Computed values

Compound & Space group & System & Method & Remark & Result & experiment \\
\hline
Cu₂MgO₃ & Pmmn & temperature: 300 & Boltzmann equation in PET-MAD, on a structure that the potential relaxed and DFT didn't & - & isotropic average of the lattice thermal conductivity κl at 300 K from MLP-based BTE calculations 13.91 W/mK; largest principal value of the lattice thermal conductivity tensor at 300 K (machine learning interatomic potential, phonon BTE) 19.67 W/mK; phonon thermal conductivity κph in the direction where it is lowest, from the Boltzmann equation with an ML potential at 300 K 10.73 W/mK; κL anisotropy (max/min) at 300 K from the phonon BTE with an ML potential 1.83; MLIP-BTE average κ_lat at 300 K with no isotope scattering 14.16 W/mK; mean relative phonon linewidth at 300 K (BTE, machine-learning potential) 2.20 % & - \\
aluminium orthovanadate & Cmcm & temperature: 300 & Boltzmann equation in PET-MAD, on a structure that the potential relaxed and DFT didn't & - & isotropic average of the lattice thermal conductivity κl at 300 K from MLP-based BTE calculations 21.93 W/mK; largest principal value of the lattice thermal conductivity tensor at 300 K (machine learning interatomic potential, phonon BTE) 25.26 W/mK; phonon thermal conductivity κph in the direction where it is lowest, from the Boltzmann equation with an ML potential at 300 K 18.63 W/mK; κL anisotropy (max/min) at 300 K from the phonon BTE with an ML potential 1.36; MLIP-BTE average κ_lat at 300 K with no isotope scattering 21.96 W/mK; mean relative phonon linewidth at 300 K (BTE, machine-learning potential) 0.95 % & - \\
RbCuSiTe₃ & P2₁3 & temperature: 300 & Boltzmann equation in PET-MAD, on a structure that the potential relaxed and DFT didn't & - & isotropic average of the lattice thermal conductivity κl at 300 K from MLP-based BTE calculations 0.20 W/mK; largest principal value of the lattice thermal conductivity tensor at 300 K (machine learning interatomic potential, phonon BTE) 0.20 W/mK; phonon thermal conductivity κph in the direction where it is lowest, from the Boltzmann equation with an ML potential at 300 K 0.20 W/mK; κL anisotropy (max/min) at 300 K from the phonon BTE with an ML potential 1.00; MLIP-BTE average κ_lat at 300 K with no isotope scattering 0.20 W/mK; mean relative phonon linewidth at 300 K (BTE, machine-learning potential) 5.98 % & - \\
dizinc titanate & I4̄2d & temperature: 300 & Boltzmann equation in PET-MAD, on a structure that the potential relaxed and DFT didn't & - & isotropic average of the lattice thermal conductivity κl at 300 K from MLP-based BTE calculations 9.65 W/mK; largest principal value of the lattice thermal conductivity tensor at 300 K (machine learning interatomic potential, phonon BTE) 9.86 W/mK; phonon thermal conductivity κph in the direction where it is lowest, from the Boltzmann equation with an ML potential at 300 K 9.55 W/mK; κL anisotropy (max/min) at 300 K from the phonon BTE with an ML potential 1.03; MLIP-BTE average κ_lat at 300 K with no isotope scattering 9.88 W/mK; mean relative phonon linewidth at 300 K (BTE, machine-learning potential) 1.27 % & - \\
MgZnS₂ & I4̄2d & temperature: 300 & Boltzmann equation in PET-MAD, on a structure that the potential relaxed and DFT didn't & - & isotropic average of the lattice thermal conductivity κl at 300 K from MLP-based BTE calculations 16.92 W/mK; largest principal value of the lattice thermal conductivity tensor at 300 K (machine learning interatomic potential, phonon BTE) 16.97 W/mK; phonon thermal conductivity κph in the direction where it is lowest, from the Boltzmann equation with an ML potential at 300 K 16.81 W/mK; κL anisotropy (max/min) at 300 K from the phonon BTE with an ML potential 1.01; MLIP-BTE average κ_lat at 300 K with no isotope scattering 17.58 W/mK; mean relative phonon linewidth at 300 K (BTE, machine-learning potential) 0.86 % & - \\
MgBeSi₂As₄ & I4̄2m & temperature: 300 & Boltzmann equation in PET-MAD, on a structure that the potential relaxed and DFT didn't & - & isotropic average of the lattice thermal conductivity κl at 300 K from MLP-based BTE calculations 43.99 W/mK; largest principal value of the lattice thermal conductivity tensor at 300 K (machine learning interatomic potential, phonon BTE) 47.77 W/mK; phonon thermal conductivity κph in the direction where it is lowest, from the Boltzmann equation with an ML potential at 300 K 36.44 W/mK; κL anisotropy (max/min) at 300 K from the phonon BTE with an ML potential 1.31; MLIP-BTE average κ_lat at 300 K with no isotope scattering 44.57 W/mK; mean relative phonon linewidth at 300 K (BTE, machine-learning potential) 0.41 % & - \\
Pt₂VO₆ & I4/m & temperature: 300, grain: 50 & Boltzmann equation in PET-OMat, on a structure that the potential relaxed and DFT didn't & - & isotropic average of the lattice thermal conductivity κl at 300 K from MLP-based BTE calculations 27.23 W/mK; largest principal value of the lattice thermal conductivity tensor at 300 K (machine learning interatomic potential, phonon BTE) 46.38 W/mK; phonon thermal conductivity κph in the direction where it is lowest, from the Boltzmann equation with an ML potential at 300 K 17.65 W/mK; κL anisotropy (max/min) at 300 K from the phonon BTE with an ML potential 2.63; MLIP-BTE average κ_lat at 300 K with no isotope scattering 27.38 W/mK; mean relative phonon linewidth at 300 K (BTE, machine-learning potential) 0.53 % & - \\
BaCu₆O₄ & P2₁/c & temperature: 300 & Boltzmann equation in PET-MAD, on a structure that the potential relaxed and DFT didn't & - & isotropic average of the lattice thermal conductivity κl at 300 K from MLP-based BTE calculations 0.83 W/mK; largest principal value of the lattice thermal conductivity tensor at 300 K (machine learning interatomic potential, phonon BTE) 0.92 W/mK; phonon thermal conductivity κph in the direction where it is lowest, from the Boltzmann equation with an ML potential at 300 K 0.71 W/mK; κL anisotropy (max/min) at 300 K from the phonon BTE with an ML potential 1.29; MLIP-BTE average κ_lat at 300 K with no isotope scattering 0.83 W/mK; mean relative phonon linewidth at 300 K (BTE, machine-learning potential) 3.71 % & - \\
MgAl₃SiAs₅ & P1 & temperature: 300 & Boltzmann equation in PET-MAD, on a structure that the potential relaxed and DFT didn't & - & isotropic average of the lattice thermal conductivity κl at 300 K from MLP-based BTE calculations 33.72 W/mK; largest principal value of the lattice thermal conductivity tensor at 300 K (machine learning interatomic potential, phonon BTE) 34.44 W/mK; phonon thermal conductivity κph in the direction where it is lowest, from the Boltzmann equation with an ML potential at 300 K 32.88 W/mK; κL anisotropy (max/min) at 300 K from the phonon BTE with an ML potential 1.05; MLIP-BTE average κ_lat at 300 K with no isotope scattering 33.91 W/mK; mean relative phonon linewidth at 300 K (BTE, machine-learning potential) 0.38 % & - \\
Ni4VO5 & I4/m & temperature: 300 & Boltzmann equation in PET-OMat, on a structure that the potential relaxed and DFT didn't & without scattering by spins & isotropic average of the lattice thermal conductivity κl at 300 K from MLP-based BTE calculations 11.07 W/mK; largest principal value of the lattice thermal conductivity tensor at 300 K (machine learning interatomic potential, phonon BTE) 11.16 W/mK; phonon thermal conductivity κph in the direction where it is lowest, from the Boltzmann equation with an ML potential at 300 K 10.90 W/mK; κL anisotropy (max/min) at 300 K from the phonon BTE with an ML potential 1.02; MLIP-BTE average κ_lat at 300 K with no isotope scattering 11.20 W/mK; 300 K lattice thermal conductivity (LTC) along a from the Peierls–Boltzmann equation using a machine-learned potential 11.16 W/mK & - \\
BiMnHfO5 & Pbam & temperature: 300 & Boltzmann equation in PET-OMat, on a structure that the potential relaxed and DFT didn't & - & isotropic average of the lattice thermal conductivity κl at 300 K from MLP-based BTE calculations 1.27 W/mK; largest principal value of the lattice thermal conductivity tensor at 300 K (machine learning interatomic potential, phonon BTE) 1.36 W/mK; phonon thermal conductivity κph in the direction where it is lowest, from the Boltzmann equation with an ML potential at 300 K 1.10 W/mK; κL anisotropy (max/min) at 300 K from the phonon BTE with an ML potential 1.23; MLIP-BTE average κ_lat at 300 K with no isotope scattering 1.27 W/mK; mean relative phonon linewidth at 300 K (BTE, machine-learning potential) 6.84 % & - \\
Be4Se3S & P-43m & temperature: 300 & Boltzmann equation in PET-MAD, on a structure that the potential relaxed and DFT didn't & - & isotropic average of the lattice thermal conductivity κl at 300 K from MLP-based BTE calculations 65.96 W/mK; largest principal value of the lattice thermal conductivity tensor at 300 K (machine learning interatomic potential, phonon BTE) 65.96 W/mK; phonon thermal conductivity κph in the direction where it is lowest, from the Boltzmann equation with an ML potential at 300 K 65.96 W/mK; κL anisotropy (max/min) at 300 K from the phonon BTE with an ML potential 1.00; MLIP-BTE average κ_lat at 300 K with no isotope scattering 93.65 W/mK; mean relative phonon linewidth at 300 K (BTE, machine-learning potential) 0.21 % & - \\
YN & P63/mmc & temperature: 300 & Boltzmann equation in PET-MAD, on a structure that the potential relaxed and DFT didn't & - & isotropic average of the lattice thermal conductivity κl at 300 K from MLP-based BTE calculations 9.66 W/mK; largest principal value of the lattice thermal conductivity tensor at 300 K (machine learning interatomic potential, phonon BTE) 11.85 W/mK; phonon thermal conductivity κph in the direction where it is lowest, from the Boltzmann equation with an ML potential at 300 K 8.56 W/mK; κL anisotropy (max/min) at 300 K from the phonon BTE with an ML potential 1.38; MLIP-BTE average κ_lat at 300 K with no isotope scattering 9.66 W/mK; mean relative phonon linewidth at 300 K (BTE, machine-learning potential) 3.04 % & - \\
GaAl₄As₅ & I4̄m2 & temperature: 300 & Boltzmann equation in PET-MAD, on a structure that the potential relaxed and DFT didn't & - & isotropic average of the lattice thermal conductivity κl at 300 K from MLP-based BTE calculations 42.33 W/mK; largest principal value of the lattice thermal conductivity tensor at 300 K (machine learning interatomic potential, phonon BTE) 46.77 W/mK; phonon thermal conductivity κph in the direction where it is lowest, from the Boltzmann equation with an ML potential at 300 K 33.45 W/mK; κL anisotropy (max/min) at 300 K from the phonon BTE with an ML potential 1.40; MLIP-BTE average κ_lat at 300 K with no isotope scattering 42.73 W/mK; mean relative phonon linewidth at 300 K (BTE, machine-learning potential) 0.30 % & - \\
Mg₃Cd₅Sb₈ & P1 & temperature: 300 & Boltzmann equation in PET-MAD, on a structure that the potential relaxed and DFT didn't & - & isotropic average of the lattice thermal conductivity κl at 300 K from MLP-based BTE calculations 1.10 W/mK; MLIP-BTE average κ_lat at 300 K with no isotope scattering 1.11 W/mK; mean relative phonon linewidth at 300 K (BTE, machine-learning potential) 4.00 %; relative coherence contribution to the lattice thermal conductivity at 300 K (BTE, machine-learned potential) 12.00 %; four-phonon scattering rate normalized to the total rate for heat-carrying phonons at 300 K (BTE with MLP force constants) 11.0 %; phonon mean free path at 50% cumulative lattice thermal conductivity at 300 K (BTE, machine-learning potential) 58.6 nm & - \\
GaAlAs2 & I-42d & temperature: 300 & Boltzmann equation in PET-MAD, on a structure that the potential relaxed and DFT didn't & - & isotropic average of the lattice thermal conductivity κl at 300 K from MLP-based BTE calculations 35.74 W/mK; largest principal value of the lattice thermal conductivity tensor at 300 K (machine learning interatomic potential, phonon BTE) 36.19 W/mK; phonon thermal conductivity κph in the direction where it is lowest, from the Boltzmann equation with an ML potential at 300 K 34.83 W/mK; κL anisotropy (max/min) at 300 K from the phonon BTE with an ML potential 1.04; MLIP-BTE average κ_lat at 300 K with no isotope scattering 36.22 W/mK; mean relative phonon linewidth at 300 K (BTE, machine-learning potential) 0.40 % & Al0.5Ga0.5As (alloy, F-43m): thermal conductivity 11 W/(m K) (alloy) \\
Cu₂BeO₃ & I4̄m2 & temperature: 300 & Boltzmann equation in PET-OMat, on a structure that the potential relaxed and DFT didn't & - & isotropic average of the lattice thermal conductivity κl at 300 K from MLP-based BTE calculations 29.47 W/mK; largest principal value of the lattice thermal conductivity tensor at 300 K (machine learning interatomic potential, phonon BTE) 33.62 W/mK; phonon thermal conductivity κph in the direction where it is lowest, from the Boltzmann equation with an ML potential at 300 K 21.16 W/mK; κL anisotropy (max/min) at 300 K from the phonon BTE with an ML potential 1.59; MLIP-BTE average κ_lat at 300 K with no isotope scattering 30.13 W/mK; mean relative phonon linewidth at 300 K (BTE, machine-learning potential) 0.90 % & - \\
Li₂CdSi & F4̄3m & temperature: 300 & Boltzmann equation in PET-MAD, on a structure that the potential relaxed and DFT didn't & - & isotropic average of the lattice thermal conductivity κl at 300 K from MLP-based BTE calculations 2.68 W/mK; largest principal value of the lattice thermal conductivity tensor at 300 K (machine learning interatomic potential, phonon BTE) 2.68 W/mK; phonon thermal conductivity κph in the direction where it is lowest, from the Boltzmann equation with an ML potential at 300 K 2.68 W/mK; κL anisotropy (max/min) at 300 K from the phonon BTE with an ML potential 1.00; MLIP-BTE average κ_lat at 300 K with no isotope scattering 2.72 W/mK; mean relative phonon linewidth at 300 K (BTE, machine-learning potential) 4.85 % & - \\
GdAlO3 perovskite & Pnma & temperature: 300 & Boltzmann equation in PET-OMat, on a structure that the potential relaxed and DFT didn't & without scattering by spins & isotropic average of the lattice thermal conductivity κl at 300 K from MLP-based BTE calculations 8.61 W/mK; largest principal value of the lattice thermal conductivity tensor at 300 K (machine learning interatomic potential, phonon BTE) 9.65 W/mK; phonon thermal conductivity κph in the direction where it is lowest, from the Boltzmann equation with an ML potential at 300 K 7.42 W/mK; κL anisotropy (max/min) at 300 K from the phonon BTE with an ML potential 1.30; MLIP-BTE average κ_lat at 300 K with no isotope scattering 8.67 W/mK; 300 K lattice thermal conductivity (LTC) along a from the Peierls–Boltzmann equation using a machine-learned potential 9.65 W/mK & - \\
AgCd₂InS₄ & I4̄2m & temperature: 300 & Boltzmann equation in PET-MAD, on a structure that the potential relaxed and DFT didn't & - & isotropic average of the lattice thermal conductivity κl at 300 K from MLP-based BTE calculations 1.16 W/mK; largest principal value of the lattice thermal conductivity tensor at 300 K (machine learning interatomic potential, phonon BTE) 1.18 W/mK; phonon thermal conductivity κph in the direction where it is lowest, from the Boltzmann equation with an ML potential at 300 K 1.15 W/mK; κL anisotropy (max/min) at 300 K from the phonon BTE with an ML potential 1.03; MLIP-BTE average κ_lat at 300 K with no isotope scattering 1.17 W/mK; mean relative phonon linewidth at 300 K (BTE, machine-learning potential) 3.24 % & - \\
tangeite (CaCuVO₄(OH)) & - & temperature: 300 & Boltzmann equation in PET-OMat, on a structure that the potential relaxed and DFT didn't & without scattering by spins & isotropic average of the lattice thermal conductivity κl at 300 K from MLP-based BTE calculations 1.04 W/mK; largest principal value of the lattice thermal conductivity tensor at 300 K (machine learning interatomic potential, phonon BTE) 1.24 W/mK; phonon thermal conductivity κph in the direction where it is lowest, from the Boltzmann equation with an ML potential at 300 K 0.75 W/mK; κL anisotropy (max/min) at 300 K from the phonon BTE with an ML potential 1.65; MLIP-BTE average κ_lat at 300 K with no isotope scattering 1.05 W/mK; 300 K lattice thermal conductivity (LTC) along a from the Peierls–Boltzmann equation using a machine-learned potential 1.13 W/mK & - \\
zinc gallium oxide & Fd3̄m & temperature: 300 & Boltzmann equation in PET-MAD, on a structure that the potential relaxed and DFT didn't & - & isotropic average of the lattice thermal conductivity κl at 300 K from MLP-based BTE calculations 21.23 W/mK; largest principal value of the lattice thermal conductivity tensor at 300 K (machine learning interatomic potential, phonon BTE) 21.23 W/mK; phonon thermal conductivity κph in the direction where it is lowest, from the Boltzmann equation with an ML potential at 300 K 21.23 W/mK; κL anisotropy (max/min) at 300 K from the phonon BTE with an ML potential 1.00; MLIP-BTE average κ_lat at 300 K with no isotope scattering 21.59 W/mK; mean relative phonon linewidth at 300 K (BTE, machine-learning potential) 1.60 % & thermal conductivity 19.46 W/(m K) (polycrystal, 295 K) \\
BaGe₂As₂ & P4₂mc & temperature: 300 & Boltzmann equation in PET-MAD, on a structure that the potential relaxed and DFT didn't & - & isotropic average of the lattice thermal conductivity κl at 300 K from MLP-based BTE calculations 1.47 W/mK; largest principal value of the lattice thermal conductivity tensor at 300 K (machine learning interatomic potential, phonon BTE) 1.51 W/mK; phonon thermal conductivity κph in the direction where it is lowest, from the Boltzmann equation with an ML potential at 300 K 1.45 W/mK; κL anisotropy (max/min) at 300 K from the phonon BTE with an ML potential 1.04; MLIP-BTE average κ_lat at 300 K with no isotope scattering 1.49 W/mK; mean relative phonon linewidth at 300 K (BTE, machine-learning potential) 1.65 % & - \\
Lu3Ni2Sb3O14 & C2 & temperature: 300 & Boltzmann equation in PET-OMat, on a structure that the potential relaxed and DFT didn't & - & isotropic average of the lattice thermal conductivity κl at 300 K from MLP-based BTE calculations 1.42 W/mK; largest principal value of the lattice thermal conductivity tensor at 300 K (machine learning interatomic potential, phonon BTE) 1.59 W/mK; phonon thermal conductivity κph in the direction where it is lowest, from the Boltzmann equation with an ML potential at 300 K 1.33 W/mK; κL anisotropy (max/min) at 300 K from the phonon BTE with an ML potential 1.20; MLIP-BTE average κ_lat at 300 K with no isotope scattering 1.42 W/mK; mean relative phonon linewidth at 300 K (BTE, machine-learning potential) 7.53 % & - \\